Simulation summary

Formula; Space group; Method; Volume [Å³/atom]; lab value
trigonal As2Hg; No. 164; PBEsol; 22.4; -
rhombohedral Ga2In2PSb3; No. 166; r2SCAN; 24.0; -
orthorhombic CuSn4; No. 68; MACE-MPA-0 (machine-learned potential); 24.6; -
monoclinic Al2As2Ga3InSb4; No. 5; PBEsol; 22.0; -
orthorhombic CoMo5Ta6; No. 71; PET-OMat-S (machine-learned potential); 16.5; -
hexagonal NbZn3; No. 187; SevenNet-l3i5 (machine-learned potential); 15.9; NbZn3 (Pm-3m): volume 15.22 Å³/atom (diffraction)
tetragonal Fe2Pd5Pt; No. 139; EAM (force field); 13.9; -
orthorhombic Al3Au2GaMn2Rh4Ti4; No. 42; r2SCAN+rVV10; 14.0; -
tetragonal Cs2Na4Rb2SSe3; No. 107; MACE-MPA-0 (machine-learned potential); 32.4; -
triclinic Ga3V2; No. 2; PET-MAD-S 1.6 (machine-learned potential); 14.3; -
tetragonal Cr2Mn2TaV7; No. 107; PBEsol; 12.6; -
ZnAlGaSe4; Imma; HSE06; 21.6; -
monoclinic Cl6ErNa3; No. 14; PBEsol; 24.5; volume 25.21 Å³/atom (diffraction)
monoclinic AlFe2Pd8; No. 12; PBEsol; 14.0; -
rhombohedral Au2Pd; No. 166; PET-OMAD-S (machine-learned potential); 16.1; -
FePbO3; R-3; r2SCAN+rVV10; 14.3; -